| Crystal | Space group | System | Theory | Result | measured |
|---|---|---|---|---|---|
| strontium gallium oxide (SrGa4O7) | #15 | +1.5% uniaxial strain along [010] | CHGNet 0.3.0 (machine-learned potential) | energy relative to the unstrained cell 0.851 meV/atom; uniaxial stress, positive in tension 1.223 GPa | - |
| ClBr | #14 | - | HSE06+D3 | computed smallest direct gap 3.190 eV | - |
| SnPbGe3Si3 | Pm | - | HSE06 | computed band gap 0.25 eV | - |
| strontium bismuth selenide (Sr3Bi2Se6) | #166 | -0.5% uniaxial strain along [1-100] | HISS | computed smallest direct gap 1.474 eV | - |
| Sr2CuSi | Amm2 | - | PBEsol | density of states within about 0.2 eV of the Fermi level 0.574 states/eV per atom; mean Fermi velocity 3.508 10⁵ m/s; shear modulus (Hill average) 20.03 GPa; Young's modulus (Hill average) 51.10 GPa; Drude plasma energy (mean over directions) 2.966 eV; resistivity times mean free path, ρλ (mean over directions) 22.60 10⁻¹⁶ Ω m² | - |
| intermetallic NiPt3Al8 | #221 | - | LDA | volume 16.2 Å³ per atom | - |
| ordered Pt3Si0.5Ge1.5 | #12 | +0.8% uniaxial strain along [100] | r2SCAN | density of states within about 0.2 eV of the Fermi level 0.357 states/eV per atom; energy relative to the unstrained cell 0.470 meV/atom; uniaxial stress, positive in tension 1.119 GPa | - |
| Hg2SiSe3S | #1 | - | PBEsol | longitudinal speed of sound in a polycrystal 2.990 km/s; transverse speed of sound in a polycrystal 1.663 km/s; elastic Debye temperature 189.2 K | - |
| Mg2GaBiO6 | R3 | -3% biaxial strain in the (10-10) plane | HSE06 | computed smallest direct gap 3.166 eV; energy relative to the unstrained cell 19.90 meV/atom; mean in-plane stress, positive in tension -9.771 GPa | - |
| Au2Al | P63/mmc | - | PBEsol | density 13.63 g/cm³; mean distance to the nearest neighbour 2.584 Å; lattice constant a 3.184 Å; lattice constant c 11.68 Å; mean distance from the Al site to its 6 nearest neighbours 2.584 Å | - |
| AlCuCOCl4 | #2 | - | r2SCAN+D4 | volume 23.2 Å³ per atom | volume 24.41 Å³/atom (298 K, diffraction) |
| open-framework silicon (Si24) | - | - | r2SCAN | lowest optical phonon at the zone centre (negative if imaginary) 58.89 cm⁻¹; mean lattice thermal conductivity at 300 K 65.65 W/(m K); mean lattice thermal conductivity at 300 K with a single isotope of each element 68.43 W/(m K) | Si (Fd-3m): thermal conductivity 156 W/(m K) (300 K, handbook value) |